Simulation summary

cesium vanadium trichloride [P6_3/mmc, #194] / r2SCAN+U+rVV10 / largest spin moment within a sphere 2.44 μB / best other order less best altermagnet -0.4 meV per magnetic atom; vs experiment: ordered moment = 1.97 μB (for V, extrapolated to 0 K, by neutron scattering)
Na2TlSb [Fm-3m, #225] / r2SCAN shifted to the HSE06 gap + spin-orbit coupling / direct absorption at 589 nm 95 per μm / efficiency of an ideal solar cell 0.5 μm thick by direct absorption 5.9 %
LiTa2SbO8 [Cmmm, #65] / DFT (r2SCAN) / electrons per atom (filled shells, Ta 5d) 2.3 / band centre from the valence band top (filled shells, Ta 5d) -4.03 eV / electrons per atom (filled shells, Sb 5s) 0.6 / band centre from the valence band top (filled shells, Sb 5s) -8.33 eV / electrons per atom (filled shells, Sb 5p) 1.0 / band centre from the valence band top (filled shells, Sb 5p) -5.07 eV
In4Br7 [R-3m, #166] / r2SCAN+rVV10 / energy above hull 35 meV/atom / cohesive energy 2.76 eV/atom / density 4.50 g/cm³
CsSrCdBr5 [C2/c, #15] / r2SCAN+rVV10 / electrons per atom (filled shells, Cs 5p) 6.0 / band centre from the valence band top (filled shells, Cs 5p) -6.19 eV / electrons per atom (filled shells, Cd 4d) 10 / band centre from the valence band top (filled shells, Cd 4d) -6.87 eV / electrons per atom (filled shells, Br 4p) 5.7 / band centre from the valence band top (filled shells, Br 4p) -0.87 eV
Ba2Sr(AsO4)2 [R-3m, #166] / DFT (r2SCAN) / formation energy -2.51 eV per atom
Co3AlSi5 [C2/c, #15] / DFT (r2SCAN) / plasma frequency 4.97 eV / rms Fermi velocity 5.39 ×10⁵ m/s / resistivity times mean free path 11.7 ×10⁻¹⁶ Ω m² / lowest plasma frequency 4.71 eV / highest plasma frequency 5.44 eV / resistivity times mean free path along best axis 10.0 ×10⁻¹⁶ Ω m²
Cs3Sr2PaS6 [C2/m, #12] / r2SCAN + spin-orbit coupling / valence spin splitting 0.00 meV / valence spin splitting coefficient α 0.00 eV Å / conduction spin splitting 0.00 meV / conduction spin splitting coefficient α 0.00 eV Å
K4U3O10 [Cmmm, #65] / hybrid DFT (HSE06) / sizes of the largest moments within atomic spheres (U) 0.90 μB
KMg2Cd2As3 [R-3m, #166] / r2SCAN+rVV10 shifted to the HSE06 gap / refractive index at 589 nm (across c) 3.34 / refractive index at 589 nm (along c) 3.28
Sc2AgGe2 [P4/mbm, #127] / DFT (r2SCAN) / volume 18.7 Å³ per atom
barium phosphide [Ia-3, #206] / r2SCAN+rVV10 / nearest neighbours (Ba–P) 3.22 Å
Ir5Al6 [Immm] / DFT (r2SCAN) / states at Fermi level with spin-orbit coupling 0.24 per eV per atom / cohesive energy with spin-orbit coupling 5.82 eV/atom
AgTiTeO6 [C2/c, #15] / DFT (r2SCAN) / field gradient Vzz (Ag) -10.9 ×10²¹ V/m² / field gradient's asymmetry (Ag) 0.31 / field gradient Vzz (Ti) -5.42 ×10²¹ V/m² / field gradient's asymmetry (Ti) 0.85 / quadrupole coupling size (Ti) 32.4 MHz / highest NQR line (Ti) 6.41 MHz
TaV2Ga [P4/mmm] / DFT (r2SCAN) / colour CIELAB (L*) 80 / colour CIELAB (a*) -3 / colour CIELAB (b*) 10 / colour CIELAB (C*) 10
Ti2TaNb2B6 [Cmmm, #65] / DFT (r2SCAN) (remark: metallic, and in good metals electrons carry most of the heat) / bulk over shear modulus 1.19 / longitudinal sound speed 8.56 km/s / transverse sound speed 5.39 km/s / mean sound speed 5.93 km/s / Debye temperature 808 K / minimum lattice thermal conductivity 2.3 W/(m K)